According to GLLB-SC, ordered PtSe0.5S0.5 [No. 69] (uniaxial strain ∥ [100]: -2.25%) has a calculated bandgap energy of 0.35 eV. At the hybrid DFT (HSE06) level, Rb2CuAgZn2Se4 [No. 12] (uniaxial strain ∥ [100]: -2.4%) shows a calculated bandgap energy of 2.67 eV. When BaAl2Te4 (P4/nbm) is measured, the volume is 34.77 Å³/atom (diffraction). At the hybrid DFT (HSE06) level, BaAl2Te4 [No. 125] shows a cell volume per atom of 35.7 Å³/atom. According to DFT (r2SCAN), ordered CdSe0.4Te0.6 [No. 119] has a cell volume per atom of 32.6 Å³/atom. According to DFT (r2SCAN), Mo4ZnSiC2 [No. 187] (remark: doubtful: the average over energy may be far from the value at the Fermi level itself, and can even change the other way) has an electronic DOS in a window of about ±0.2 eV centered on the Fermi energy of 0.454 states/eV per atom. At the DFT (PBEsol) level, Ba2PdSe [No. 166] shows a lowest zone-centre optic mode frequency (negative when imaginary) of 67.48 cm⁻¹. According to AM05, ZnIn4Sb4S [R3m] has a formation enthalpy of -0.13 eV per atom. At the GFN1-xTB (tight binding) level, ordered Ga0.75Al0.25Sb0.25As0.75 [No. 25] shows an incompressibility of 59 GPa. According to DFT (PBEsol), AgLa2 [No. 123] has a lowest zone-centre optic mode frequency (negative when imaginary) of 41.21 cm⁻¹. At the HLE16 level, ZnAgGaTe3 [No. 8] (remark: doubtful) shows a hole effective mass (harmonic mean over directions) of 0.858 m_e. At the SevenNet-0 (machine-learned potential) level, SrNi2B2N [No. 139] shows a formation enthalpy of -0.58 eV per atom. Measurements on unstrained AgAlS2 (chalcopyrite, I-42d) find a refractive index of 2.3. According to DFT (r2SCAN), AgAlS2 (silver aluminium sulfide) [No. 156] ((0001) plane strained biaxially by +1.5%) has a lowest zone-centre optic mode frequency (negative when imaginary) of 34.32 cm⁻¹, an average ε_∞ of 6.742, a directionally averaged long-wavelength refractive index of 2.596 and a Δn (n_e − n_o) of 0.165. According to DFT (r2SCAN), BaAuZnIn [No. 160] has a lattice constant a of 4.598 angstrom, a c-axis lattice parameter of 18.23 angstrom, a ρ of 7.678 g cm⁻³ and a mean nearest-neighbour distance of 2.950 angstrom. According to HISS, Zr3TiO [No. 221] has a ν_H of 0.238, a longitudinal wave velocity of the polycrystalline aggregate of 6.587 km/s, a polycrystalline transverse sound velocity of 3.863 km/s and a Debye temperature Θ_D from the average sound velocity of 487.7 K. At the DFT (PBEsol) level, Mo2SiGe3 [C2] shows a cell volume per atom of 14.5 Å³/atom. According to r2SCAN+D3(BJ)-ATM, Na2ZnSiS4 [No. 82] has a m_e* of 0.31 m_e. At the DFT (r2SCAN) level, HfTaTi4 [No. 12] shows a cell volume per atom of 18.1 Å³/atom. At the TM level, Cs2TiBr6 (cesium titanium(IV) bromide) [No. 225] shows a cell volume per atom of 33.0 Å³/atom. At the DFT (r2SCAN) level, LaZnPO [No. 166] shows a m_e* of 0.29 m_e. Experiment gives LiGaS2 (Pna21) a volume of 20.01 Å³/atom (diffraction). At the PET-OMat-S (machine-learned potential) level, LiGaS2 (lithium thiogallate) [No. 122] shows a cell volume per atom of 20.5 Å³/atom. According to DFT (PBEsol), AlBN2 [No. 160] (at a pressure of 6 GPa) (remark: without LO-TO splitting) has a highest-frequency Γ mode without LO–TO splitting of 1044 cm⁻¹. At the DFT (r2SCAN) level, ordered In0.5Ga0.5P [No. 31] shows a lowest zone-centre optic mode frequency (negative when imaginary) of 56.72 cm⁻¹, an orientation-averaged phonon thermal conductivity at 300 K of 42.71 W/m-K and an isotopically pure lattice thermal conductivity κ_pure at 300 K, averaged over x, y and z of 43.74 W/m-K. According to OFR2, AlBNP [No. 25] (uniaxial strain ∥ [001]: -2.4%) has a cell volume per atom of 11.1 Å³/atom. According to DFT (r2SCAN), Ga2Al4P3As3 [P-4m2] has a m_e* of 0.31 m_e. At the rVV10 level, HfVS2Te2 [No. 164] (at the lattice parameters of HfSnS2Te2) shows an electronic DOS in a window of about ±0.2 eV centered on the Fermi energy of 0.805 states/eV per atom, a spin polarisation near the Fermi level of 78.72 % and a largest atomic spin magnetic moment of 1.522 Bohr magnetons. At the rVV10 level, H2Hg2O3 [No. 164] (remark: without LO-TO splitting) shows a highest-frequency Γ mode without LO–TO splitting of 3563 cm⁻¹. At the DFT (r2SCAN) level, La2Rh3Ge [No. 166] shows a formation enthalpy of -0.88 eV per atom. According to hybrid DFT (HSE06), ZnLaYAl [No. 216] has a calculated bandgap energy of 0.00 eV. According to r2SCAN+D3(BJ), Ga2AlTe3 [No. 12] (uniaxial strain ∥ [010]: -2.4%) has a calculated bandgap energy of 1.65 eV. At the DFT (r2SCAN) level, AgInC4P2N2 [No. 35] shows a formation enthalpy of 0.77 eV per atom. At the r2SCAN+D3(BJ) level, ordered Si0.5Ge0.5Cl2 [No. 31] ((100)-plane biaxial strain: +3%, cell clamped out of plane) (remark: without LO-TO splitting) shows a highest-frequency Γ mode without LO–TO splitting of 606 cm⁻¹. According to DFT (PBEsol), ordered CuAl0.5Ga0.5S0.5Te1.5 [No. 1] has a cell volume per atom of 24.4 Å³/atom.